{"compound": "AlGaAs2", "space_group": "Cm", "system": "(010) surface, 4.0 Å film", "method": "AM05", "conduction band minimum below the vacuum level [eV]": 3.50}
{"compound": "ordered Si0.5Ge0.5", "space_group": "C2/c", "system": "(001) surface, H-passivated thin film, t = 5.6 Å", "method": "DFT-PBE", "conduction band minimum below the vacuum level [eV]": 3.15}
{"compound": "ordered GaSe0.5S0.5", "space_group": "C2/m", "system": "free-standing 2D crystal, 1-layer slab", "method": "HSE06@PBE", "conduction band minimum below the vacuum level [eV]": 3.36}
{"compound": "ordered InSe0.5S0.5", "space_group": "R3m", "system": "free-standing 2D crystal, 1-layer slab", "method": "HSE06@PBE", "remark": "doubtful", "conduction band minimum below the vacuum level [eV]": 4.34}
{"compound": "In2TeSe", "space_group": "Cm", "system": "sheet, 1 layer", "method": "HSE06@PBE", "remark": "doubtful", "conduction band minimum below the vacuum level [eV]": 3.88}
{"compound": "zinc-blende InP", "system": "(110) surface, film 4.2 angstroms in thickness", "method": "PBE0@PBE", "conduction band minimum below the vacuum level [eV]": 3.01, "observed": "electron affinity 4.4 eV ((110) face, derived from the photoelectric threshold)"}
{"compound": "O2PbSn", "space_group": "P4mm", "system": "free-standing 2D crystal, 2-layer slab", "method": "DFT (LDA)", "remark": "doubtful", "conduction band minimum below the vacuum level [eV]": 4.27}
{"compound": "wurtzite CdSe", "space_group": "P63mc", "system": "(10-10) surface, 11.2 Å film", "method": "DFT-PBE", "conduction band minimum below the vacuum level [eV]": 4.43, "observed": "CdSe (hexagonal, P63mc): electron affinity 4.95 eV"}
{"compound": "ordered Sc0.5Al0.5N", "space_group": "P4/mmm", "system": "(110) surface, film 6.5 angstroms in thickness", "method": "DFT-HSE06", "conduction band minimum below the vacuum level [eV]": 2.02}
{"compound": "InN3ScY", "space_group": "C2/m", "system": "(100) surface, film 9.8 angstroms in thickness", "method": "DFT-r2SCAN", "conduction band minimum below the vacuum level [eV]": 2.23}
{"compound": "HfSSe", "space_group": "P-3m1", "system": "free-standing 2D crystal, 3-layer slab", "method": "DFT-PBE", "remark": "doubtful", "conduction band minimum below the vacuum level [eV]": 5.16}
{"compound": "AlGa2SSe2", "system": "free-standing 2D crystal", "method": "DFT-PBE", "conduction band minimum below the vacuum level [eV]": 3.77}
{"compound": "AlBN2", "space_group": "P3m1", "system": "(11-20) surface, film 7.1 angstroms in thickness", "method": "DFT-PBE", "conduction band minimum below the vacuum level [eV]": 2.48}
{"compound": "O3Sc2", "space_group": "R-3c", "system": "(0001) surface, film 4.7 angstroms in thickness", "method": "DFT-PBEsol", "conduction band minimum below the vacuum level [eV]": 1.48}
{"compound": "LaOSbZn", "space_group": "P4/nmm", "system": "(100) surface, film 6.3 angstroms in thickness", "method": "HSEsol", "remark": "doubtful: the step to a band edge, which was taken from another method's bands, may not hold here", "conduction band minimum below the vacuum level [eV]": 2.56}
{"compound": "Ga2In2SSe3", "space_group": "Cm", "system": "free-standing 2D crystal, 2-layer slab", "method": "HSE06@PBE", "remark": "doubtful", "conduction band minimum below the vacuum level [eV]": 4.46}
{"compound": "rock-salt ClK", "space_group": "Fm-3m", "system": "(001) surface, film 9.3 angstroms in thickness", "method": "PBE+D3(BJ)", "conduction band minimum below the vacuum level [eV]": 1.19, "observed": "ClK (Fm-3m): electron affinity 0.413 eV"}
{"compound": "beta-N4Si3", "system": "(0001) surface, film 5.8 angstroms in thickness", "method": "AM05", "conduction band minimum below the vacuum level [eV]": 3.76, "observed": "N4Si3 (amorphous): electron affinity 2.1 eV"}
{"compound": "Al2As3Ga3P2", "space_group": "Imm2", "system": "(100) surface, film 4.0 angstroms in thickness", "method": "PBEsol+D3(BJ)", "conduction band minimum below the vacuum level [eV]": 3.73}
{"compound": "ordered Sc0.6Ga0.4N", "space_group": "C2/m", "system": "(100) surface, film 7.0 angstroms in thickness", "method": "DFT (LDA)", "conduction band minimum below the vacuum level [eV]": 4.03}
{"compound": "Br3Cd4Cl2I3", "system": "free-standing 2D crystal", "method": "DFT (LDA)", "remark": "doubtful", "conduction band minimum below the vacuum level [eV]": 3.93}
{"compound": "wurtzite MgTe", "space_group": "P63mc", "system": "(11-20) surface, film 20.5 angstroms in thickness", "method": "HSE06@PBE", "conduction band minimum below the vacuum level [eV]": 2.97}
{"compound": "FK", "space_group": "Fm-3m", "system": "(001) surface, film 15.9 angstroms in thickness", "method": "PBE+D3", "conduction band minimum below the vacuum level [eV]": 0.76}
{"compound": "ferroelectric orthorhombic HfO2", "system": "(100) surface, film 10.4 angstroms in thickness", "method": "AM05", "conduction band minimum below the vacuum level [eV]": 2.81, "observed": "HfO2 (phase not stated): electron affinity 2.5 eV"}